CaTlInBrCl3 [Cm] was studied in r2SCAN, where its V/N equals 32.5 Å³ per atom.
cubic CrRh3 [Pm-3m, #221] was studied in HSE06 (remark: doubtful: it includes the strain energy of another functional's geometry), where its formation energy equals -0.17 eV/atom.
Experimentally, unstrained ZnSnAs2 (I-42d) has a volume of 25.04 Å³/atom (diffraction). chalcopyrite ZnSnAs2 (-0.8% uniaxial strain along [001]) was studied in PBEsol+U, where its V/N equals 24.7 Å³ per atom.
Within HISS, tetragonal TiGa2Al3 [P-4m2, #115] is found to have a calculated electronic band gap of 0.00 eV.
orthorhombic ordered EuFe2As0.5P1.5 [Amm2, #38] (on the lattice of Eu2Pd4AsP3) was studied in HSEsol (remark: doubtful: the cells may be in different spin or electronic states, so their differences needn't come from the stated change), where its electronic density of states near the Fermi level (within about 0.2 eV) equals 0.231 states/eV per atom and its near-EF spin polarization equals 29.12 %.
Within r2SCAN, ZrSiC2 [P3m1] (at 2.5 GPa) is found to have a lowest zone-center optical phonon frequency (negative if imaginary) of 176.2 cm^-1, a mean phonon thermal conductivity κph at a temperature of 300 K of 44.31 W/m·K, a 300 K lattice thermal conductivity (LTC) transverse to the c axis of 51.18 W/m·K, a c-axis lattice thermal conductivity at 300 K of 30.57 W/m·K and a directionally averaged lattice thermal conductivity at 300 K without isotope scattering of 47.48 W/m·K.
tetragonal SrPt2B2C [I4/mmm, #139] was studied in PBEsol, where its lowest zone-center optical phonon frequency (negative if imaginary) equals 109.6 cm^-1, its ρab (phonon-limited, 300 K) equals 15.43 μΩ·cm, its c-axis electron-phonon resistivity at 300 K equals 12.19 μΩ·cm, its λe-ph equals 0.218 and its electron MFP at 300 K equals 20.33 nm.
Within r2SCAN, rhombohedral LiLuSiCO6 [R3, #146] is found to have a formation energy of -2.53 eV/atom.